{"formula": "YLuSi2O7", "sg": "C2", "case": "-0.8% biaxial strain in the (001) plane", "xc": "GGA-PBE", "mean electron effective mass [m_e]": 0.48}
{"formula": "MnCoS", "sg": "F-43m", "xc": "GGA-PBEsol", "net magnetic moment [μB/atom]": 1.33}
{"formula": "D022 TiAl3", "sg": "I4/mmm", "xc": "GGA-PBEsol", "bulk modulus [GPa]": 112, "experiment": "bulk modulus = 105.6 GPa (tI8, polycrystal, average of single-crystal constants)"}
{"formula": "HfZr2N3", "sg": "I4/mmm", "case": "+2% biaxial strain in the (100) plane", "xc": "GGA-PBE", "remark": "doubtful: the k-mesh, or the interpolation on it, may be too coarse", "density of states within about 0.2 eV of the Fermi level [states/eV per atom]": 0.310}
{"formula": "SnNbTe4", "sg": "P-6m2", "case": "at 4 GPa", "xc": "rev-vdW-DF2", "density of states within about 0.2 eV of the Fermi level [states/eV per atom]": 0.892}
{"formula": "BiSb3Se2Te4", "sg": "Cm", "case": "+1.5% uniaxial strain along [010]", "xc": "PBE+D3(BJ)", "lattice constant a [Å]": 19.63, "lattice constant b [Å]": 4.282, "lattice constant c [Å]": 7.278, "density [g/cm³]": 6.809, "mean distance to the nearest neighbour [Å]": 2.959, "shortest distance from Sb to its first shell of neighbours [Å]": 2.797}
{"formula": "NiIn2SnO6", "sg": "P-6m2", "xc": "LDA+U", "remark": "doubtful: the k-mesh, or the interpolation on it, may be too coarse", "density of states within about 0.2 eV of the Fermi level [states/eV per atom]": 0.125}
{"formula": "alpha-cristobalite SiO2", "sg": "P41212", "case": "-1.5% uniaxial strain along [001], other dimensions held", "xc": "GGA-PBE", "remark": "without LO-TO splitting", "highest zone-center phonon frequency [cm-1]": 1167, "experiment": "unstrained SiO2 (P41212): highest zone-centre phonon = 1196 cm⁻¹ (powder, infrared spectroscopy)"}
{"formula": "CoPdSi4", "sg": "P4/mmm", "xc": "PET-OMat-S (machine-learned potential)", "formation energy [eV/atom]": -0.35}
{"formula": "Ag3Cu3Sn2", "sg": "Pmm2", "case": "at 5 GPa", "xc": "AM05", "volume [Å³/atom]": 15.7}
{"formula": "SnO2", "sg": "P63mc", "case": "+4.5% biaxial strain in the (0001) plane, other dimensions held", "xc": "PBE+D3(BJ)", "lowest optical phonon at the zone centre (negative if imaginary) [cm⁻¹]": 37.35}
{"formula": "delafossite CoPdO2", "sg": "R-3m", "xc": "GGA-PBEsol", "density of states within about 0.2 eV of the Fermi level [states/eV per atom]": 1.058, "mean Fermi velocity [10⁵ m/s]": 1.824}
{"formula": "Sr2FeVO6", "sg": "P4/mmm", "xc": "GGA-PBEsol", "density of states within about 0.2 eV of the Fermi level [states/eV per atom]": 0.262, "spin polarisation near the Fermi level [%]": -32.77, "largest spin moment on one atom [μB]": 2.630}
{"formula": "InGaAl2P4", "sg": "Pm", "case": "+4.5% shear strain between [001] and [100]", "xc": "PBE+D3", "calculated band gap [eV]": 1.32}
{"formula": "AgFeHf2O6", "sg": "R3", "xc": "GGA-PBE", "remark": "doubtful", "hole mass (harmonic mean over directions) [m_e]": 2.642}
{"formula": "Sr2TiRuO6", "sg": "I4/m", "xc": "r²SCAN", "density [g/cm³]": 5.789, "mean distance to the nearest neighbour [Å]": 2.099, "lattice constant a [Å]": 5.538, "lattice constant c [Å]": 7.859, "mean distance from the Ti site to its 6 nearest neighbours [Å]": 1.953}
{"formula": "In3Sb2As", "sg": "P3m1", "case": "+1.5% shear strain between [0001] and [11-20]", "xc": "GGA-PBE", "mean distance to the nearest neighbour [Å]": 2.771, "shortest distance from As to its first shell of neighbours [Å]": 2.680, "longest distance from As to its first shell of neighbours [Å]": 2.769}
{"formula": "Al2PAs", "sg": "R3m", "xc": "r2SCAN+D3(BJ)", "mean electron effective mass [m_e]": 0.32}
{"formula": "AgBi3", "sg": "Cmmm", "xc": "r²SCAN", "calculated band gap [eV]": 0.00}
{"formula": "Ti2Ag", "sg": "I4/mmm", "xc": "GGA-PBEsol", "lattice constant a [Å]": 2.899, "lattice constant c [Å]": 11.88, "density [g/cm³]": 6.774, "mean distance to the nearest neighbour [Å]": 2.810, "shortest distance from Ag to its first shell of neighbours [Å]": 2.891, "longest distance from Ag to its first shell of neighbours [Å]": 2.899, "experiment": "a = 2.95 Å (MoSi2 type (C11b))"}
{"formula": "ZrNbCN", "sg": "P4mm", "case": "+1.5% uniaxial strain along [001]", "xc": "revPBE", "density of states within about 0.4 eV of the Fermi level [states/eV per atom]": 0.385}
{"formula": "BeTiCTe", "sg": "R3m", "xc": "GGA-PBEsol", "density of states within about 0.2 eV of the Fermi level [states/eV per atom]": 0.678, "mean Fermi velocity [10⁵ m/s]": 3.277}
{"formula": "WGeSiO6", "sg": "P2", "xc": "GGA-PBE", "density [g/cm³]": 3.738, "mean distance to the nearest neighbour [Å]": 1.698, "lattice constant a [Å]": 5.463, "lattice constant b [Å]": 5.493, "lattice constant c [Å]": 5.791, "β of the conventional cell [°]": 103.4}
{"formula": "Al3PAs2", "sg": "P3m1", "case": "+1.5% shear strain between [11-20] and [0001]", "xc": "PBE+D3", "calculated band gap [eV]": 1.39}
{"formula": "ReFePt2", "sg": "Pmmm", "case": "on the lattice of MnFePt2", "xc": "r²SCAN", "net magnetic moment [μB/atom]": 0.00}
{"formula": "InAl3O6", "sg": "R3", "xc": "LDA", "calculated band gap [eV]": 3.64}
{"formula": "TaVWC3", "sg": "Imm2", "xc": "MACE-MPA-0 (machine-learned potential)", "bulk modulus [GPa]": 334}
{"formula": "tetragonal SrZrO3", "sg": "I4/mcm", "xc": "vdW-DF-C09", "energy relative to the Pnma structure [meV/atom]": 9.29}
{"formula": "In2AlGaN4", "sg": "Cm", "case": "-0.5% biaxial strain in the (100) plane", "xc": "PET-OMat-S (machine-learned potential)", "energy relative to the unstrained cell [meV/atom]": 0.652, "mean in-plane stress, positive in tension [GPa]": -1.561}
{"formula": "Na2MgCd", "sg": "P63/mmc", "xc": "LDA", "density of states within about 0.2 eV of the Fermi level [states/eV per atom]": 0.502}
{"formula": "SiGe3", "sg": "P3m1", "case": "-1.5% biaxial strain in the (0001) plane", "xc": "GGA-PBEsol", "energy relative to the unstrained cell [meV/atom]": 6.113, "mean in-plane stress, positive in tension [GPa]": -2.976}
{"formula": "HoNi6Ge4Si2", "sg": "P6/mmm", "xc": "GGA-PBE", "lattice constant a [Å]": 5.101, "lattice constant c [Å]": 7.812}